Calculated properties

columbium by revPBE+D3 → shear modulus (isotropic average) 32.4 GPa, Young's modulus (isotropic average) 91.8 GPa, ν (polycrystalline) 0.419, C11 274 GPa, C12 145 GPa, C13 145 GPa [expt.: shear modulus 37 GPa, Young's modulus 104 GPa (298 K, dynamic impact), Poisson's ratio 0.38, C11 245 GPa (single crystal, 298 K), C12 134.5 GPa (bcc, single crystal, 300 K, adiabatic)]
tetragonal trinickel phosphide in I4̄ by RPBE → shear modulus (isotropic average) 53.5 GPa, Young's modulus (isotropic average) 147 GPa, ν (polycrystalline) 0.369, C11 241 GPa, C12 165 GPa, C13 153 GPa
clinopyroxene LiCrGe₂O₆ in P2₁/c by r²SCAN+D4 → shear modulus (isotropic average) 64.2 GPa, Young's modulus (isotropic average) 162 GPa, ν (polycrystalline) 0.261, C11 209 GPa, C12 87.8 GPa, C13 73.1 GPa
reedmergnerite (NaSi₃BO₈) by HSE06 → shear modulus (isotropic average) 49.9 GPa, Young's modulus (isotropic average) 122 GPa, ν (polycrystalline) 0.222, C11 227 GPa, C12 12.3 GPa, C13 48.8 GPa
hcp lutecium by LDA → shear modulus (isotropic average) 37.8 GPa, Young's modulus (isotropic average) 92.5 GPa, ν (polycrystalline) 0.222, C11 106 GPa, C12 29.9 GPa, C13 29.0 GPa [expt.: shear modulus 27.2 GPa (single crystal, Hill average of measured single-crystal constants), Young's modulus 68.5 GPa (single crystal, Hill average of measured single-crystal constants), Poisson's ratio 0.261 (polycrystal, 295 K), C11 86.2 GPa (single crystal), C12 32 GPa (hcp, single crystal, 300 K), C13 27.8 GPa (hcp, single crystal, 198 K)]
chromium germanium carbide MAX phase in P6₃/mmc by AM05 → shear modulus (isotropic average) 91.7 GPa, Young's modulus (isotropic average) 242 GPa, ν (polycrystalline) 0.319, C11 341 GPa, C12 162 GPa, C13 155 GPa [expt.: shear modulus 80 GPa (ultrasound), Young's modulus 200 GPa (polycrystal), Poisson's ratio 0.29 (211 MAX phase)]
cubic titanium(IV) carbide by PBE0 → shear modulus (isotropic average) 211 GPa, Young's modulus (isotropic average) 505 GPa, ν (polycrystalline) 0.198, C11 561 GPa, C12 137 GPa, C13 137 GPa [expt.: shear modulus 186 GPa (face centered cubic), Young's modulus 451 GPa (NaCl type, 298 K), Poisson's ratio 0.191 (NaCl type, 293 K), C11 500 GPa (NaCl structure), C12 113 GPa (NaCl structure)]
cubic calcium difluoride by HSEsol → shear modulus (isotropic average) 45.2 GPa, Young's modulus (isotropic average) 116 GPa, ν (polycrystalline) 0.287, C11 175 GPa, C12 49.2 GPa, C13 49.2 GPa [expt.: shear modulus 42 GPa (cubic, 293 K, polycrystal average from single-crystal data), Young's modulus 98.6 GPa, Poisson's ratio 0.28 (single crystal, typical value), C11 163.57 GPa (single crystal), C12 44.8 GPa (single crystal)]